With PET-OMAD-S (machine-learned potential), we obtain for MgCdSe₂ [R3m] a shear modulus (VRH average) of 13.20 GPa, an E_VRH of 36.36 GPa, a stiffness matrix element C11 of 71.17 GPa, a stiffness matrix element C12 of 40.90 GPa, a stiffness matrix element C13 of 36.23 GPa and a stiffness matrix element C33 of 74.31 GPa.

Calculations on BaAuP [P6₃/mmc] with DFT (PBEsol) yield a mass per unit volume of 8.165 g cm⁻³, an average distance from each atom to its closest neighbor of 2.804 Å, a cell parameter a of 4.356 Å, a lattice parameter c of 9.039 Å and a mean P-site bond distance (CN = 3) of 2.515 Å. In experiments on BaAuP (P63/mmc), a = 4.407, c = 8.998 Å (diffraction).

Calculations on LiI [Fm-3m] (+2% uniaxial strain along [001]) with DFT (PBE) yield a V/N of 28 Å³ per atom. Experiment gives unstrained LiI (Fm-3m) a volume of 27.00 Å³/atom (diffraction).

Calculations on NaAlSi [P4/nmm] (at 2 GPa) with DFT (PBEsol) yield an average DOS within approximately ±0.2 eV of the Fermi level of 0.150 states/eV per atom, a shear modulus (VRH average) of 22.87 GPa, an E_VRH of 59.84 GPa, a stiffness matrix element C11 of 81.82 GPa, a stiffness matrix element C12 of 58.45 GPa and a stiffness matrix element C13 of 26.86 GPa.

With r2SCAN+SOC, we obtain for YC₂ (yttrium dicarbide) [P6/mmm] (with the lattice vectors of YB₂) (remark: doubtful) a ⟨v_F⟩ of 7.042 10⁵ m/s.

Calculations on zinc blende ZnSe [F4̄3m] (ε_biax = -0.8% in the (001) plane) with DFT (PBEsol) yield a mass per unit volume of 5.409 g cm⁻³, an average distance from each atom to its closest neighbor of 2.433 Å, a shortest Zn–neighbor distance in the first coordination shell of 2.433 Å, a distance from zinc to the furthest atom in its first coordination sphere of 2.433 Å and a strain component in the direction normal to (001) of 0.951 %. Experiment gives unstrained ZnSe (stilleite, cubic, F-43m) a density of 5.263 g/cm³ (298 K, X-ray cell volume).

With r2SCAN meta-GGA, we obtain for NbWC [P4/nmm] (remark: doubtful) a lattice parameter c of 7.623 Å and a mean distance between the W site and its first-shell neighbors of 2.076 Å.

Calculations on LaCu2 [P6/mmm] (at 2.5 GPa) with DFT-LDA yield a calculated E_g of 0.0 eV.

With PET-OMAD-S (machine-learned potential), we obtain for ScCuAs2 [P4/nmm] a stiffness matrix element C44 of 56.26 GPa, a ν_VRH of 0.269, a longitudinal acoustic velocity (polycrystalline average) of 5.112 km s⁻¹, a transverse acoustic velocity v_T in polycrystalline form of 2.872 km s⁻¹ and a θ_D from the mean sound velocity of 374.8 K.

With DFT-LDA, we obtain for NaNCO [R3m] (ε_biax = +2.4% in the (0001) plane) a V/N of 13 Å³ per atom. As measured, unstrained NaNCO (R3m) has a volume of 13.93 Å³/atom (diffraction).

Calculations on PbGeSeTe [R3m] with DFT-LDA yield a lowest zone-centre optic mode frequency (negative when imaginary) of 56.60 1/cm.

Calculations on CdZn₃O₄ [P4̄3m] (with the lattice vectors of MgZn₃O₄) with MS2 yield a directionally averaged hole effective mass (harmonic mean) of 0.222 m₀.

Calculations on half-Heusler MgPdSb with LAK yield a V/N of 22 Å³ per atom.

With vdW-DF-cx, we obtain for hexagonal lanthanum(III) oxide [P3̄m1] (6 GPa) a calculated direct gap E_g,dir of 3.911 eV. In experiments on La2O3 (C-form, Ia-3), the optical gap is 5.6 eV (film, onset of strong absorption, UV absorption edge).

With DFT (PBEsol), we obtain for Rh [Fm-3m] a K_0 of 297 GPa. In the lab, it shows a bulk modulus of 270.4 GPa (298 K, isothermal).

Calculations on TaN (tantalum mononitride) [P6₃/mmc] with DFT (PBE) yield a formation energy from the elements of -0.9 eV per atom. Experimentally, TaN (hexagonal) has a formation enthalpy of -251 kJ/mol (298 K).

Calculations on CaCl₂ (calcium chloride) [Fm3̄m] with PET-OMAD-S+D3(BJ) (machine-learned potential) yield a longitudinal acoustic velocity (polycrystalline average) of 5.011 km s⁻¹, a transverse acoustic velocity v_T in polycrystalline form of 2.426 km s⁻¹ and a θ_D from the mean sound velocity of 284.0 K.

Calculations on Sc₂GaN₃ [P3̄m1] with DFT (PBEsol) yield a V/N of 11 Å³ per atom.

Calculations on TaWTi2 [F-43m] (on the lattice of TaWMo2) with PW91 yield a net magnetization of 0.3 Bohr magnetons per atom.

With GLLB-SC, we obtain for delafossite copper(I) aluminate [R3̄m] (6 GPa) a calculated direct gap E_g,dir of 4.481 eV.

With GFN1-xTB (tight binding), we obtain for zinc blende SiGe a directionally averaged hole effective mass (harmonic mean) of 0.209 m₀.

With DFT (PBEsol), we obtain for Zn2SSe [P-4m2] a V/N of 21 Å³ per atom.

Calculations on AlCu [Pmma] with DFT (PBEsol) yield a cell parameter a of 4.303 Å, a cell parameter along the b axis of 2.702 Å, a lattice parameter c of 4.458 Å, a mass per unit volume of 5.800 g cm⁻³ and an average distance from each atom to its closest neighbor of 2.560 Å. In experiments on AlCu (η, C2/m), the density is 5.31 g/cm³.

Calculations on LaPt₅ [P6/mmm] with DFT (PBEsol) yield a V/N of 18 Å³ per atom. As measured, it has a volume of 18.42 Å³/atom (diffraction).